MoSi2-type AlAu₂; PBEsol+SOC; atomic volume: 16.0 Å3/atom
Zr2RuAl3 [R-3m]; LAK; atomic volume: 17.5 Å3/atom
face-centered cubic Au, under uniaxial strain of -0.75% in the [111] direction; PBEsol; atomic volume: 17.0 Å3/atom [expt.: unstrained Au (Fm-3m): volume 16.96 Å³/atom (diffraction)]
MgSTe₃Zn₃ [No. 25]; PET-OMAD-S (machine-learned potential); atomic volume: 26.7 Å3/atom
Cd₄S₂Te₃Zn [No. 160]; Stillinger-Weber (force field); atomic volume: 29.0 Å3/atom
GeSi₇ [No. 115], biaxially strained by +1.5% in the (001) plane; LDA; atomic volume: 20.4 Å3/atom
Mo₃Nb₂ [No. 166], external pressure of 6 GPa; HSEsol; atomic volume: 15.6 Å3/atom
InSn [No. 187]; HSE06; atomic volume: 27.1 Å3/atom